{"formula": "Zr₂AgAuZn₂", "sg": "P6̄m2", "case": "at 5 GPa", "xc": "PET-MAD-S 1.6 (machine-learned potential)", "V/N [A^3/atom]": 17.1}
{"formula": "Ba₄CaTe₅", "sg": "I4/mmm", "xc": "r2SCAN", "V/N [A^3/atom]": 42.0}
{"formula": "MgPt₂Ga", "sg": "P4/mmm", "xc": "PET-MAD-S 1.6 (machine-learned potential)", "bulk modulus K [GPa]": 156}
{"formula": "HgP₂", "sg": "Pna2₁", "case": "+1.5% uniaxial strain along [001]", "xc": "PET-OMat-S (machine-learned potential)", "strain energy per atom [meV atom⁻¹]": 0.950, "axial stress under uniaxial loading (tensile positive) [GPa]": 0.862}
{"formula": "Cu3AsS4", "sg": "I-42m", "case": "+3% uniaxial strain along [100], other dimensions held", "experiment": "unstrained Cu3AsS4 (I-42m): band gap 1.2 eV", "xc": "HSE06", "remark": "doubtful", "computed electronic band gap [eV]": 1.14}
{"formula": "tau-manganese aluminum", "case": "-2.4% biaxial strain in the (110) plane", "xc": "HSE03", "remark": "doubtful; without LO-TO splitting", "top zone-centre optical mode [1/cm]": 284}
{"formula": "TaW₄Ru", "sg": "Cmm2", "xc": "vdW-DF2", "density of states within about 0.2 eV of the Fermi energy [states/eV per atom]": 0.906}
{"formula": "cadmium orthogermanate", "sg": "C2/m", "case": "on the lattice of Cd2SnO4", "experiment": "unstrained Cd2GeO4 (amorphous): optical gap 3.4 eV", "xc": "r2SCANh", "computed electronic band gap [eV]": 1.24}
{"formula": "A-type yttrium oxide", "experiment": "Y2O3 (Ia-3): band gap 5.6 eV (approximate value)", "xc": "LC-ωPBE", "computed electronic band gap [eV]": 11.30}
{"formula": "bismuth oxysulfide", "sg": "P3̄m1", "case": "+2% biaxial strain in the (0001) plane, other dimensions held", "xc": "HSE06", "remark": "without LO-TO splitting", "top zone-centre optical mode [1/cm]": 389}
{"formula": "WMo₂STe₂Se₃", "sg": "Cm", "xc": "rVV10", "E_form [eV atom⁻¹]": -0.46}
{"formula": "Pt₄AlGa₃Ge₄", "sg": "P4̄3m", "xc": "r2SCAN+SOC", "E_form [eV atom⁻¹]": -0.53}
{"formula": "lead tetrafluoride", "sg": "I4/mmm", "case": "+1% biaxial strain in the (001) plane", "xc": "rev-vdW-DF2", "computed electronic band gap [eV]": 1.93}
{"formula": "titanium nitride", "sg": "Pm3̄m", "xc": "SCAN", "remark": "doubtful: the cell isn't fully relaxed", "density of states within about 0.2 eV of the Fermi energy [states/eV per atom]": 0.477, "degree of spin polarisation around EF [%]": -15.70, "maximum local spin moment [Bohr magnetons]": 0.351}
{"formula": "Cd3HgZn3Te7", "sg": "R3m", "xc": "r2SCAN", "directionally averaged hole effective mass (harmonic mean) [mₑ]": 0.219}
{"formula": "Ba₃MoO₆", "sg": "C2/m", "case": "+2% biaxial strain in the (010) plane", "xc": "PBEsol", "computed smallest direct gap [eV]": 2.353}
{"formula": "Lu₂O₂Te", "sg": "P3̄m1", "case": "-0.5% biaxial strain in the (10-10) plane", "xc": "PET-OMat-S (machine-learned potential)", "strain energy per atom [meV atom⁻¹]": 0.544, "avg. in-plane stress (+ = tension) [GPa]": -1.030}
{"formula": "Pt₂AgCu", "sg": "P4mm", "xc": "PBEsol", "remark": "without LO-TO splitting", "top zone-centre optical mode [1/cm]": 224}
{"formula": "MgZn₃S₄", "sg": "P4̄m2", "case": "on the lattice of CdZn3S4", "experiment": "Zn0.75Mg0.25S (alloy, P63mc): band gap 3.95 eV (film, 300 K, optical transmission)", "xc": "N12-SX", "computed electronic band gap [eV]": 3.63}
{"formula": "Cu₄AlGaS₆", "sg": "Cm", "case": "+2.4% biaxial strain in the (001) plane", "xc": "PBEsol", "lowest zone-centre optic mode frequency (negative when imaginary) [1/cm]": 67.82}
{"formula": "NbTe₃Se₈", "sg": "C2/m", "xc": "rVV10", "remark": "doubtful: the cell and its end members may not have kept one structure", "mixing energy relative to TeSe₂ and NbSe₂ in the C2/m structure [meV atom⁻¹]": 43.05}
{"formula": "RbNaZn₂P₂", "sg": "P4mm", "xc": "PBEsol", "E_form [eV atom⁻¹]": -0.38}
{"formula": "K3Ag3P2", "sg": "R-3m", "xc": "r2SCAN+D4", "remark": "without LO-TO splitting", "top zone-centre optical mode [1/cm]": 318}
{"formula": "Rb₃BAs₂", "sg": "C2/c", "case": "at 3 GPa", "experiment": "Rb3BAs2 (C2/c) at ambient pressure: volume 34.62 Å³/atom (diffraction)", "xc": "HSE06", "V/N [A^3/atom]": 30.7}